| crystal | symmetry | case | theory | volume [Å³/atom] | experimental value |
|---|---|---|---|---|---|
| CrTiP | P-62m, hexagonal | at 10 GPa | PET-MAD-S 1.6 (machine-learned potential) | 12.1 | CrTiP (P-62m) at ambient pressure: volume 12.96 Å³/atom (diffraction) |